Calculated properties

NiAs-type nickel sulphide | DFT (r2SCAN) | magnetic moment 0.00 μB per atom
ScPtP (space group P63mc) | DFT (r2SCAN) | formation energy -1.32 eV per atom
tetragonal YCa₄O₅ (space group I4/mmm, #139) | DFT (r2SCAN) | magnetic moment 0.00 μB per atom
hexagonal Pt₆ZrSc (space group P6₃/mmc, #194) | DFT (r2SCAN) | volume 16.1 Å³ per atom
triclinic Al₄Zn₇Cd₃Se₁₅ (space group P1, #1) | r2SCANh | calculated least direct gap 2.92 eV | density 4.85 g/cm³ | energy above competing phases 37 meV/atom
rhombohedral hafnium molybdate (space group R3̄, #148) | hybrid DFT (HSE06) | calculated band gap 5.12 eV
cubic Cu₃Ge₅P₆ (space group I4̄3m, #217) | a learned potential, on slabs that it relaxed and DFT didn't | mean surface energy of the equilibrium shape, from slabs that a learned potential relaxed and DFT didn't 1.15 J/m² | share of the equilibrium shape on its main form of face, from slabs that a learned potential relaxed and DFT didn't 51 % | flatness of the equilibrium shape, from slabs that a learned potential relaxed and DFT didn't 1 | elongation of the equilibrium shape, from slabs that a learned potential relaxed and DFT didn't 1 | sphericity of the equilibrium shape, from slabs that a learned potential relaxed and DFT didn't 0.98
orthorhombic CdPbBr₄ (space group P2₁2₁2₁, #19) | r2SCAN+rVV10 | density 5.54 g/cm³ | energy above competing phases 63 meV/atom | cohesive energy 2.72 eV/atom
rhombohedral B₁₇N₁₅ (space group R3m, #160) | hybrid DFT (HSE06) | formation energy -1.11 eV per atom
tetragonal TiMgTeO₆ (space group P4₂nm, #102), ion: Ni2+, site: Mg | NEVPT2 | energy of Ni²⁺'s ³T2 band 1.09 eV | energy of Ni²⁺'s ³T1(F) band 1.85 eV | energy of Ni²⁺'s ³T1(P) band 3.45 eV
monoclinic PbGe₇O₁₆ (space group C2, #5), non-spin-polarized | hybrid DFT (HSE06) | volume 16.4 Å³ per atom
HgCdBe3Se5 (space group P21) | r2SCAN+rVV10 | density 5.82 g/cm³ | energy above competing phases 36 meV/atom | cohesive energy 3.44 eV/atom
tetragonal Al₂MgTe₄ (space group I4̄2m, #121) | r2SCAN+rVV10 | formation energy -0.67 eV per atom
triclinic Ti₂Sc₂LiN₅ (space group P1̄, #2) | hybrid DFT (HSE06) | energy above competing phases 24 meV/atom
cubic GeWO₄ (space group P2₁3, #198) | DFT (r2SCAN) | shear modulus 14 GPa | Young's modulus 31 GPa
orthorhombic AlGa₂Co(130) (space group Cmcm, #63) | DFT (r2SCAN) | surface energy 1.31 J/m²
Bi2GeTe4 (space group R-3m) | r2SCAN+rVV10 | formation energy -0.20 eV per atom; vs experimental value: formation enthalpy = -149.8 kJ/mol (powder, 298 K, EMF of concentration cells)
ThCo5 (space group P6/mmm) | DFT (r2SCAN) | formation energy -0.04 eV per atom; vs experimental value: formation enthalpy = -102 kJ/mol (give or take 0.024, by direct synthesis calorimetry)
monoclinic AlHg₂Br₂Cl₃ (space group P2₁, #4) | r2SCAN+rVV10 | magnetic moment 0.00 μB per atom
tetragonal Co₂Fe₃As₄ (space group P4₂/m, #84) | a learned potential, on slabs that it relaxed and DFT didn't | mean surface energy of the equilibrium shape, from slabs that a learned potential relaxed and DFT didn't 1.06 J/m² | share of the equilibrium shape on its main form of face, from slabs that a learned potential relaxed and DFT didn't 47 % | flatness of the equilibrium shape, from slabs that a learned potential relaxed and DFT didn't 1 | elongation of the equilibrium shape, from slabs that a learned potential relaxed and DFT didn't 1.28 | sphericity of the equilibrium shape, from slabs that a learned potential relaxed and DFT didn't 0.91
CdI2-type nickel(IV) oxide | r2SCAN+U+rVV10 | shear modulus 54 GPa | Young's modulus 134 GPa
monoclinic Ir₄Si₃Te (space group P2₁/c, #14) | DFT (r2SCAN) | magnetic moment 0.00 μB per atom
orthorhombic Au₆Cu₆Y(010) (space group Immm, #71) | DFT (r2SCAN) | surface energy 1.21 J/m²
trigonal ordered TaGe₁.₅Si₀.₅ (space group P3₁12, #151) | DFT (r2SCAN) | calculated band gap 0.00 eV; vs experimental value: TaGe1.5Si0.5 (alloy): band gap = 0 eV (metallic, no gap)
triclinic Ga₅Zn₄CsTe₃Se₃S₆ (space group P1, #1) | r2SCAN+rVV10 | density 4.76 g/cm³ | energy above competing phases 13 meV/atom | cohesive energy 3.41 eV/atom
tetragonal copper(I) perrhenate (space group I4₁/a, #88) | r2SCAN+U+rVV10 | formation energy -1.45 eV per atom
ZnIn2SnN4 (space group Pmn21) | the study of doping limits (r2SCAN, against HSE06's band edges) | p-type doping limit above the valence-band top 1.36 eV | n-type doping limit below the conduction-band bottom -1.03 eV
orthorhombic TiTh₄N₅ (space group Immm, #71) | DFT (r2SCAN) | density 10.83 g/cm³ | energy above competing phases 46 meV/atom | cohesive energy 6.96 eV/atom | states at Fermi level 0.42 per eV per atom
triclinic CuSb₃₁O₄₈ (space group P1, #1) | hybrid DFT (HSE06) | calculated band gap with spin-orbit coupling 1.54 eV | density 5.34 g/cm³ | energy above competing phases 38 meV/atom
GaAl2RhO6 (space group R3) | hybrid DFT (HSE06) | calculated least direct gap 4.38 eV | density 5.78 g/cm³ | energy above competing phases 50 meV/atom
Ba5Pt2Ga2O5 (space group P4/mmm), (111) surface | DFT (r2SCAN) | surface energy 0.66 J/m²
Bi2BeV2O9 (space group Cmc21) | hybrid DFT (HSE06) | calculated band gap 2.05 eV